Computed values

1. Cs1 O3 Pa1 (No. 221): HSE06 computed smallest direct gap 4.95 eV, crystallographic density D_x 7.97 g cm⁻³
2. Sn3TeSe2 (Pnma): HSE06 computed smallest direct gap 0.84 eV
3. Cu1 Ga1 Hg2 Te4 (No. 111): HSE06 computed smallest direct gap 0.50 eV
4. dicalcium germanate (No. 61): HSE06 computed smallest direct gap 5.23 eV
5. Al2SbTe (P-3m1): HSE06 computed smallest direct gap 1.22 eV
6. Li1 N4 Ti1 V1 Zn1 (No. 7): r²SCAN computed smallest direct gap 2.31 eV
7. O11 Ru2 Ti3 (No. 15): HSE06 computed smallest direct gap 1.62 eV
8. Al1 B2 Ga1 O6 (No. 148): HSE06 computed smallest direct gap 7.06 eV
9. pyrite-type CdS2 (Pa-3): HSE06 computed smallest direct gap 2.50 eV
10. B3 Ca4 Ho1 O10 (No. 8): HSE06 (remark: 4f levels left out) computed smallest direct gap 6.24 eV
11. Sb2 Zn1 (No. 14): r2SCANh computed smallest direct gap 0.97 eV, crystallographic density D_x 5.53 g cm⁻³, decomposition energy ΔE_d (compound minus competing phases) -58 meV/atom
12. Cd5 Li6 Sb4 Sn1 (No. 82): HSE06 computed smallest direct gap 0.93 eV
13. CdZnSe2 (I-42d): HSE06 computed smallest direct gap 1.90 eV [experiment: CdZnSe2 (alloy, F-43m): band gap 2.1 eV (experimental value quoted from Adachi's 2009 compilation)]
14. Cs6Sr2Si2S8IBr (P21): HSE06 computed smallest direct gap 4.08 eV, bandgap calculated with spin–orbit coupling (SOC) 4.08 eV
15. gadolinium copper oxide (No. 139): r2SCAN+U computed smallest direct gap 1.39 eV
16. Bi1 Cs1 Sn1 (No. 115): HSE06 computed smallest direct gap 0.78 eV, bandgap calculated with spin–orbit coupling (SOC) 0.81 eV